Computed values

YVO3 [Pnma] by r2SCAN+U+rVV10 -> volume per atom 11 Å³ per atom [expt.: volume = 11.14 Å³/atom (diffraction)]